Simulation summary

Task: estimate the DFT-PBE result for cubic perovskite SrNbO3 in Pm-3m.
Answer: lattice parameter a 4.062 angstrom, ρ 5.663 g cm⁻³, mean NN distance 2.199 angstrom and average distance between Nb and its 6 nearest neighbours 2.031 angstrom
In experiments on it, a = 4.02 Å (cubic perovskite).

Q: What does DFT-PBE give for iron substituting for aluminum (FeAl) (site 5 of 5) in ordered W0.5Mo0.5Al5 in P312 (1 out of 40)?
A: The lattice parameter a is 4.899 angstrom, the lattice parameter c is 8.883 angstrom, the mean dopant–neighbour distance over the 12 closest atoms is 2.741 angstrom and the ΔV/V (per-atom volumes) is -0.543 %.

Q: What does DFT-PBEsol give for Zn substituting for In (site 2 of 2) in In2GaAl2As5 in Cm (1 in 6)?
A: The lattice parameter a is 7.083 angstrom, the b-axis lattice constant is 4.094 angstrom, the lattice parameter c is 16.97 angstrom, the mean dopant–neighbour distance over the 4 closest atoms is 2.424 angstrom and the ΔV/V (per-atom volumes) is -1.976 %.

Task: estimate the rev-vdW-DF2 result for a thin film exposing the (001) face of SnSe (with a thickness of about 12 Å).
Answer: lattice parameter a 4.283 angstrom, mean NN distance 2.770 angstrom and thickness d from the bottommost to the topmost atom 8.901 angstrom

Task: estimate the DFT-PBEsol result for lithium substituting for magnesium (LiMg) (site 2 of 2) in ordered Mg0.75Cd0.25F2 in Cmcm (1 out of 6).
Answer: lattice parameter a 6.279 angstrom, b-axis lattice constant 13.65 angstrom, lattice parameter c 6.703 angstrom, mean dopant–neighbour distance over the 6 closest atoms 2.070 angstrom and ΔV/V (per-atom volumes) -0.137 %

Task: estimate the DFT (LDA) result for a sheet of CuC2N2S2.
Answer: lattice parameter a 3.686 angstrom, b-axis lattice constant 5.427 angstrom and thickness d from the bottommost to the topmost atom 3.235 angstrom

Task: estimate the DFT-PBEsol result for bromine substituting for tellurium (BrTe) (7-fold site) in Rh3Te2 in Cmcm (doped with 12.5% bromine).
Answer: lattice parameter a 3.700 angstrom, b-axis lattice constant 12.29 angstrom, lattice parameter c 7.728 angstrom, mean dopant–neighbour distance over the 7 closest atoms 2.662 angstrom and ΔV/V (per-atom volumes) -0.347 %

Q: What does r2SCAN+D3(BJ) give for bismuth substituting for selenium (BiSe) (site 2 of 3) in Pt3SSe5 in R3 (doped with 5% bismuth)?
A: The lattice parameter a is 6.451 angstrom, the lattice parameter c is 15.47 angstrom, the mean dopant–neighbour distance over the 3 closest atoms is 2.718 angstrom and the ΔV/V (per-atom volumes) is -0.022 %.

Q: What does r2SCAN+rVV10 give for ordered MoVSe0.5Te3.5 in P3m1?
A: The lattice parameter a is 3.545 angstrom and the lattice parameter c is 27.75 angstrom.

Task: estimate the DFT-PBEsol result for tin substituting for magnesium (SnMg) in Ca2Mg3In in R-3m (1 out of 12).
Answer: lattice parameter a 6.039 angstrom, lattice parameter c 15.05 angstrom, mean dopant–neighbour distance over the 6 closest atoms 3.067 angstrom and ΔV/V (per-atom volumes) -0.762 %

Q: What does DFT-PBEsol give for Si3CGe2 in P3m1?
A: The lattice parameter a is 3.644 angstrom and the lattice parameter c is 9.115 angstrom.

Q: What does DFT-PBE give for Ga2NP in P3m1?
A: The lattice parameter a is 3.553 angstrom, the lattice parameter c is 5.902 angstrom, the ρ is 4.745 g cm⁻³, the mean NN distance is 2.090 angstrom and the min. internuclear distance is 1.979 angstrom.

Q: What does DFT-r2SCAN give for HfZr2N3 in Immm?
A: The lattice parameter a is 3.224 angstrom, the b-axis lattice constant is 4.558 angstrom, the lattice parameter c is 9.699 angstrom, the ρ is 9.390 g cm⁻³, the mean NN distance is 2.258 angstrom and the min. internuclear distance is 2.236 angstrom.

Q: What does DFT-PBEsol give for nitrogen substituting for oxygen (NO) (site 1 of 4) in ordered Sn0.5Si0.5O2 in P21 (1 out of 16)?
A: The lattice parameter a is 5.414 angstrom, the b-axis lattice constant is 4.225 angstrom, the lattice parameter c is 7.801 angstrom, the avg. dopant–NN distance is 1.735 angstrom and the ΔV/V (per-atom volumes) is 1.253 %.

Task: estimate the DFT-PBEsol result for CdBe3SSe3 in R3m.
Answer: lattice parameter a 7.498 angstrom and lattice parameter c 9.251 angstrom

Q: What does DFT-PBE give for Ga substituting for Sn in TiSnO4 in I-4m2 (1 in 5)?
A: The lattice parameter a is 3.844 angstrom, the lattice parameter c is 10.47 angstrom, the mean dopant–neighbour distance over the 6 closest atoms is 2.098 angstrom and the ΔV/V (per-atom volumes) is -1.418 %.